1. LaMg₃P₃ (P-31m): r²SCAN volume 23.8 Å³ per atom
2. PrCo₂Ge₂ (I4/mmm): GGA-PBE energy of formation -0.57 eV per atom
3. RbCuSb₂Se₂S₂ (Cmcm): r²SCAN+rVV10 density 5.09 g/cm³, cohesive energy 3.29 eV/atom
4. alpha-ZrNI (Pmmn): r²SCAN net moment 0.00 μB per atom
5. Li₂MnF₅ (C2/c): r²SCAN density 3.25 g/cm³, energy above competing phases 0 meV/atom, cohesive energy 4.38 eV/atom
6. Ag₂InGaTe₄ (I-4): r²SCAN+rVV10 shear modulus 15 GPa, Young's modulus 41 GPa
7. Rb₂Co₂O₅ (R32): r²SCAN+U energy of formation -1.21 eV per atom
8. ZrPtAl (Pnma): r²SCAN energy of formation -1.13 eV per atom
9. anti-Ruddlesden–Popper Ba4As2O (I4/mmm): r²SCAN+rVV10 shear modulus 25 GPa, Young's modulus 62 GPa
10. CaAlRuO₅ (C2/c): r²SCAN net moment 0.00 μB per atom
11. PbSc₂O₄ (Cmcm): r²SCAN+rVV10 density 6.67 g/cm³, energy above competing phases 106 meV/atom, cohesive energy 6.33 eV/atom
12. Al₂Si₃O₈(OH)₂ (P1): r²SCAN+D4 exfoliation energy 14.4 meV/Å²
13. SrZn₂Sn₂ (P2₁/m): r²SCAN density 6.23 g/cm³, energy above competing phases -9 meV/atom, cohesive energy 2.65 eV/atom, states at Fermi level 0.18 per eV per atom
14. K₂Na₂Zn₂PbGe (Pmmn): r²SCAN+rVV10 volume 28.8 Å³ per atom
15. thorium sesquisulfide (Pnma): r²SCAN volume 23.5 Å³ per atom [experiment: volume 23.61 Å³/atom (diffraction)]
16. K₂CrP₂ (Ibam): r²SCAN energy of formation -0.50 eV per atom